First-principles data

compound  symmetry  system  theory  remark  result  lab value
L12 Pd3Sn  Pm-3m, #221  -  PET-MAD-S 1.6 (machine-learned potential)  -  G_Hill 53.89 GPa; isotropic Young's modulus in the Voigt–Reuss–Hill (VRH) scheme 142.6 GPa; elastic modulus C11 188.1 GPa; elastic modulus C12 107.2 GPa; elastic modulus C44 65.29 GPa; VRH Poisson's ratio 0.323  -
C1 Ge2  Fd-3m, #227  -  DFT-PBE  -  G_Hill 28.13 GPa; isotropic Young's modulus in the Voigt–Reuss–Hill (VRH) scheme 72.97 GPa; elastic modulus C11 96.28 GPa; elastic modulus C12 41.66 GPa; elastic modulus C44 28.70 GPa  -
C1 Ca1 Na4 S1  P-6m2, #187  -  SevenNet-l3i5 (machine-learned potential)  -  G_Hill 5.93 GPa; isotropic Young's modulus in the Voigt–Reuss–Hill (VRH) scheme 16.79 GPa; elastic modulus C11 45.91 GPa; elastic modulus C12 41.75 GPa; elastic modulus C13 17.58 GPa; elastic modulus C33 55.07 GPa  -
Si1 Sn1  P3m1, #156  -  GFN1-xTB (tight binding)  -  G_Hill 19.48 GPa; isotropic Young's modulus in the Voigt–Reuss–Hill (VRH) scheme 51.84 GPa; elastic modulus C11 71.02 GPa; elastic modulus C12 31.56 GPa; elastic modulus C13 39.80 GPa; elastic modulus C33 108.0 GPa  -
cubic perovskite BaRuO3  Pm-3m  -  CHGNet 0.3.0 (machine-learned potential)  -  G_Hill 55.91 GPa; isotropic Young's modulus in the Voigt–Reuss–Hill (VRH) scheme 151.9 GPa; elastic modulus C11 260.4 GPa; elastic modulus C12 138.5 GPa; elastic modulus C44 52.78 GPa; VRH Poisson's ratio 0.359  -
zinc-blende SnGe  -  -  GFN1-xTB (tight binding)  -  G_Hill 22.62 GPa; isotropic Young's modulus in the Voigt–Reuss–Hill (VRH) scheme 60.80 GPa; elastic modulus C11 86.43 GPa; elastic modulus C12 54.32 GPa; elastic modulus C44 28.45 GPa  -
Co1 Ir1 Mo1  Imma, #74  -  SevenNet-l3i5 (machine-learned potential)  -  G_Hill 106.3 GPa; isotropic Young's modulus in the Voigt–Reuss–Hill (VRH) scheme 280.9 GPa; VRH Poisson's ratio 0.321; isotropic aggregate VP 5.377 km s⁻¹; transverse wave speed cT in a polycrystalline solid 2.759 km s⁻¹; Debye temperature from elastic wave velocities 383.9 K  -
SiGe  P-6m2  -  GFN1-xTB (tight binding)  -  G_Hill 37.46 GPa; isotropic Young's modulus in the Voigt–Reuss–Hill (VRH) scheme 96.82 GPa; elastic modulus C11 133.7 GPa; elastic modulus C12 55.54 GPa; elastic modulus C13 42.08 GPa; elastic modulus C33 152.1 GPa  -
fcc lanthanum  -  -  PET-OMat-S (machine-learned potential)  -  G_Hill 11.04 GPa; isotropic Young's modulus in the Voigt–Reuss–Hill (VRH) scheme 28.25 GPa; energy with respect to the hexagonal close-packed structure -37.95 meV per atom; VRH Poisson's ratio 0.280; isotropic aggregate VP 2.394 km s⁻¹; transverse wave speed cT in a polycrystalline solid 1.324 km s⁻¹  Poisson's ratio = 0.28 (fcc, polycrystal, derived from measured elastic moduli); La (P63/mmc): Young's modulus = 39 GPa (polycrystal, 298 K, as-cast ingot with voids and Si impurity, tensile test), longitudinal speed of sound = 2.69 km/s; La (α, P63/mmc): transverse speed of sound = 1540 m/s; La (α, hexagonal, P63/mmc): shear modulus = 15 GPa
CaSiO3  Pm-3m  on the lattice of PbSiO3  DFT-r2SCAN  -  G_Hill 115.0 GPa; isotropic Young's modulus in the Voigt–Reuss–Hill (VRH) scheme 272.6 GPa; elastic modulus C11 220.2 GPa; elastic modulus C12 105.9 GPa; elastic modulus C44 183.2 GPa  -
Al1 Co1 Cu1  Imma, #74  -  PET-OMat-S (machine-learned potential)  -  G_Hill 54.00 GPa; isotropic Young's modulus in the Voigt–Reuss–Hill (VRH) scheme 143.1 GPa; VRH Poisson's ratio 0.325; isotropic aggregate VP 5.646 km s⁻¹; transverse wave speed cT in a polycrystalline solid 2.873 km s⁻¹; Debye temperature from elastic wave velocities 411.5 K  -
Co1 Si4 W1  P4/mmm, #123  -  SevenNet-l3i5 (machine-learned potential)  -  G_Hill 42.07 GPa; isotropic Young's modulus in the Voigt–Reuss–Hill (VRH) scheme 117.5 GPa; elastic modulus C11 186.0 GPa; elastic modulus C12 173.3 GPa; elastic modulus C13 187.2 GPa; elastic modulus C33 323.1 GPa  -
Al1 B1 N1 Sb1  P3m1, #156  -  SevenNet-0 (machine-learned potential)  -  G_Hill 34.04 GPa; isotropic Young's modulus in the Voigt–Reuss–Hill (VRH) scheme 89.42 GPa; elastic modulus C11 119.1 GPa; elastic modulus C12 48.69 GPa; elastic modulus C13 61.00 GPa; elastic modulus C33 146.0 GPa  -
C2 Ge1 Sn3  C222_1, #20  -  MACE-MPA-0 (machine-learned potential)  -  G_Hill 35.45 GPa; isotropic Young's modulus in the Voigt–Reuss–Hill (VRH) scheme 94.07 GPa; VRH Poisson's ratio 0.327; HV (empirical estimate) 5.353 GPa; isotropic aggregate VP 4.699 km s⁻¹; transverse wave speed cT in a polycrystalline solid 2.383 km s⁻¹  -
Pt4Pd3NiSi8  Pm  -  MACE-MPA-0 (machine-learned potential)  -  G_Hill 67.14 GPa; isotropic Young's modulus in the Voigt–Reuss–Hill (VRH) scheme 177.8 GPa; VRH Poisson's ratio 0.324; isotropic aggregate VP 5.140 km s⁻¹; transverse wave speed cT in a polycrystalline solid 2.621 km s⁻¹; Debye temperature from elastic wave velocities 357.0 K  -
O6 Pb1 Sr1 Zr2  Pmm2, #25  -  MACE-MPA-0 (machine-learned potential)  -  G_Hill 50.77 GPa; isotropic Young's modulus in the Voigt–Reuss–Hill (VRH) scheme 134.4 GPa; VRH Poisson's ratio 0.324; isotropic aggregate VP 5.552 km s⁻¹; transverse wave speed cT in a polycrystalline solid 2.834 km s⁻¹; Debye temperature from elastic wave velocities 382.8 K  -
FeSi-type cobalt monogermanide  -  -  DFT-PBEsol  -  G_Hill 87.87 GPa; isotropic Young's modulus in the Voigt–Reuss–Hill (VRH) scheme 227.5 GPa; elastic modulus C11 287.6 GPa; elastic modulus C12 133.2 GPa; elastic modulus C44 95.80 GPa; VRH Poisson's ratio 0.295  -
Ga1 In2 O6 Sc1  P-6m2, #187  -  DFT-PBE  -  G_Hill 64.30 GPa; isotropic Young's modulus in the Voigt–Reuss–Hill (VRH) scheme 170.0 GPa; elastic modulus C11 247.9 GPa; elastic modulus C12 144.8 GPa; elastic modulus C13 101.5 GPa  -
As1 Ga2 In2 Sb3  R3m, #160  -  MACE-MPA-0+D3(BJ) (machine-learned potential)  -  G_Hill 21.40 GPa; isotropic Young's modulus in the Voigt–Reuss–Hill (VRH) scheme 56.37 GPa; elastic modulus C11 86.65 GPa; elastic modulus C12 36.09 GPa; elastic modulus C13 30.55 GPa; elastic modulus C33 94.13 GPa  -
B2 IrGa  -  -  DFT-PBEsol  doubtful: differences from other cells or methods may come from unequal k-meshes, smearings or other settings  G_Hill 51.31 GPa; isotropic Young's modulus in the Voigt–Reuss–Hill (VRH) scheme 144.1 GPa; elastic modulus C11 287.3 GPa; elastic modulus C12 230.7 GPa; elastic modulus C44 76.39 GPa; VRH Poisson's ratio 0.404  -
ScInN2  C2/m  -  PET-MAD-S 1.6 (machine-learned potential)  -  G_Hill 118.5 GPa; isotropic Young's modulus in the Voigt–Reuss–Hill (VRH) scheme 295.2 GPa; VRH Poisson's ratio 0.246; isotropic aggregate VP 7.337 km s⁻¹; transverse wave speed cT in a polycrystalline solid 4.260 km s⁻¹; Debye temperature from elastic wave velocities 615.7 K  -
C2 Si1 Sn1  I-42d, #122  -  PET-MAD-S 1.6 (machine-learned potential)  -  G_Hill 132.1 GPa; isotropic Young's modulus in the Voigt–Reuss–Hill (VRH) scheme 317.4 GPa; elastic modulus C11 298.0 GPa; elastic modulus C12 114.0 GPa; elastic modulus C13 122.1 GPa; elastic modulus C33 280.3 GPa  -
2H-indium arsenide  -  -  PBE+D3(BJ)  doubtful  G_Hill 22.40 GPa; isotropic Young's modulus in the Voigt–Reuss–Hill (VRH) scheme 58.99 GPa; elastic modulus C11 84.70 GPa; elastic modulus C12 45.06 GPa; elastic modulus C13 29.25 GPa; elastic modulus C33 106.5 GPa  InAs (F-43m): shear modulus = 28 GPa, Young's modulus = 76 GPa (polycrystal)
palladium ditelluride  Pbca, #61  -  rVV10  doubtful: differences from other cells or methods may come from unequal k-meshes, smearings or other settings  G_Hill 23.42 GPa; isotropic Young's modulus in the Voigt–Reuss–Hill (VRH) scheme 63.32 GPa; VRH Poisson's ratio 0.352  -
Ga1 In1 O6 Sc2  P-6m2, #187  -  MACE-MPA-0+D3(BJ) (machine-learned potential)  -  G_Hill 62.81 GPa; isotropic Young's modulus in the Voigt–Reuss–Hill (VRH) scheme 167.5 GPa; elastic modulus C11 254.2 GPa; elastic modulus C12 160.7 GPa; elastic modulus C13 114.1 GPa; elastic modulus C33 230.6 GPa  -
Ca1 O2 Zn1  R3m, #160  -  MACE-MPA-0 (machine-learned potential)  -  G_Hill 21.04 GPa; isotropic Young's modulus in the Voigt–Reuss–Hill (VRH) scheme 58.49 GPa; elastic modulus C11 130.3 GPa; elastic modulus C12 73.40 GPa; elastic modulus C13 58.51 GPa; elastic modulus C33 153.5 GPa  -
As2 In4 N1 P1  P1, #1  P1 order with 58% unlike pairs  PET-OMat-S (machine-learned potential)  -  G_Hill 28.45 GPa; isotropic Young's modulus in the Voigt–Reuss–Hill (VRH) scheme 73.59 GPa; highest Gamma-point phonon wavenumber of the calculated cell 462.8 cm⁻¹; relative energy taking the Cm atomic ordering with 46% unlike-species pairs as zero -8.532 meV per atom; VRH Poisson's ratio 0.293; HV (empirical estimate) 4.296 GPa  -
Sc2YN3  I4/mmm  -  DFT-PBE  -  G_Hill 135.9 GPa; isotropic Young's modulus in the Voigt–Reuss–Hill (VRH) scheme 324.8 GPa; elastic modulus C11 361.6 GPa; elastic modulus C12 76.47 GPa; elastic modulus C13 92.22 GPa; elastic modulus C33 351.6 GPa  -
TiNiSi  F-43m  -  MACE-MPA-0+D3(BJ) (machine-learned potential)  -  G_Hill 75.45 GPa; isotropic Young's modulus in the Voigt–Reuss–Hill (VRH) scheme 195.6 GPa; elastic modulus C11 243.0 GPa; elastic modulus C12 118.3 GPa; elastic modulus C44 85.71 GPa; VRH Poisson's ratio 0.296  -
bcc iron  -  -  EAM (force field)  -  G_Hill 81.78 GPa; isotropic Young's modulus in the Voigt–Reuss–Hill (VRH) scheme 212.6 GPa; elastic modulus C11 242.0 GPa; elastic modulus C12 144.9 GPa; elastic modulus C44 116.0 GPa  shear modulus = 81.2 GPa (polycrystal, 10 MHz pulse-echo), Young's modulus = 211 GPa (bcc), C11 = 237 GPa (α, single crystal), C12 = 146 GPa (α, 298 K), C44 = 116 GPa (bcc, 250 K)
S1 Se1 Si1  P3m1, #156  -  PET-OMat-S+D3(BJ) (machine-learned potential)  -  G_Hill 25.53 GPa; isotropic Young's modulus in the Voigt–Reuss–Hill (VRH) scheme 65.56 GPa; elastic modulus C11 158.9 GPa; elastic modulus C12 42.25 GPa; elastic modulus C13 24.33 GPa; elastic modulus C33 45.19 GPa  -
Nb1 Si4 Zr1  Amm2, #38  -  PET-MAD-S 1.6 (machine-learned potential)  -  G_Hill 86.22 GPa; isotropic Young's modulus in the Voigt–Reuss–Hill (VRH) scheme 214.7 GPa  -